First-principles data

[LC-ωPBE] chalcopyrite copper indium telluride: calculated largest energy gap near the Fermi level = 5.646 eV, calculated occupied-unoccupied gap = 5.646 eV [observed: band gap 0.95 eV]
[r²SCAN] 4H-Ge (P63/mmc), Zn substituting for Ge (site 2 of 2), 1 in 32: cell parameter a = 3.988 Å, lattice parameter c = 13.23 Å, ⟨d⟩ from the doped site to its 4 NNs = 2.428 Å, change in average atomic volume = -0.104 %
[rMS-RPBEl] TaWMo2Se8 (Imm2, #44), Al(Mo) defect, 1 in every 4 substituted (remark: doubtful: it includes the strain energy of another functional's geometry): substitution energy E_sub = 2.73 eV
[OFR2] Ti3NbMn4 (Pmmm, #47), W(Ti) defect (14-fold site), 1 in every 12 substituted: density of states within about 0.4 eV of the Fermi energy = 0.954 states/eV per atom